Calculations on Zr2IrCo in Cmcm with PBEsol yield a DOS near EF (about ±0.4 eV) of 0.607 states/eV per atom, a Hill-averaged shear modulus GH of 56.28 GPa, an isotropic Young's modulus in the Voigt–Reuss–Hill (VRH) scheme of 152.8 GPa, a ν_VRH of 0.358, an aggregate compressional wave velocity VP of 4.898 km/s and a speed of sound (shear waves, polycrystal) of 2.305 km/s.
With HSE06, we obtain for the (0 1 0) facet of copper molybdate-III (slab thickness = 9.7 Å) (remark: not the ground state) a VBM depth below vacuum of 8.23 eV.
With PBEsol, we obtain for the (11-20) surface of Ir3Co4 in R-3m (3.9 Å film) a vacuum work function of 4.72 eV.
Calculations on the (0 1 0) facet of ordered Sn0.25Si0.25Ge0.5 in Pmc21 (14.2 Å film with H-terminated surfaces) with HSE06 yield an electron affinity χ of 3.62 eV.
With r2SCAN, we obtain for the (1 1 0) facet of InAuHf in I4/mmm (slab thickness = 7.2 Å) a vacuum work function of 4.26 eV.
Calculations on the neutral oxygen interstitial in ordered InAs0.4Sb0.6 in Cm (supercell size: 30 atoms) with HISS+SOC yield a calculated largest eigenvalue gap in the neighborhood of the Fermi level of 0.276 eV and a calculated ε(lowest unoccupied) − ε(highest occupied) of 0.276 eV. Measurements on undoped InAs0.4Sb0.6 (alloy, F-43m) find an optical gap of 0.1 eV (298 K, approximate composition of gap minimum; may be raised by Moss-Burstein shift, optical absorption).
Calculations on monoclinic Li2ZrO3 in C2/c with r2SCAN yield a formation energy of -3.02 eV/atom. In experiments on it, the formation enthalpy is -1777 kJ/mol, or -3.069 eV/atom (298.15 K, isoperibol solution calorimetry).
Calculations on ZnCdMgS3 in Imm2 with PET-OMat-S (machine-learned potential) yield a compression modulus of 58 GPa.
With r2SCAN, we obtain for the (1 1 0) facet of AlIrSc2 in P4/mmm (slab thickness = 9.3 Å) a mean distance to the closest neighbouring atom of 2.769 Å, a geometric slab thickness excluding atomic radii of 7.170 Å and a minimum atomic pair distance r_min of 2.644 Å.
Calculations on a hafnium substitutional on titanium in TiCaSb2 in R-3m (with 14.3% hafnium) with r2SCAN yield a lattice parameter a of 4.116 Å, a lattice parameter c of 21.75 Å, an average of the 6 shortest interatomic distances from the doping site of 2.905 Å and a relative change in volume per atom of 0.977 %.
With PBEsol, we obtain for a sulfur substitutional on selenium (site 3 of 3) in Ti5Se8 in C2/m (on 1 of 16 sublattice sites) an energy of substitution of -0.46 eV.
Calculations on a neutral tellurium vacancy in ordered BaSe0.5Te0.5 in P4/mmm (relative to the pure elements, supercell of 32 atoms) with PBEsol (remark: doubtful) yield a ΔEf of 3.85 eV.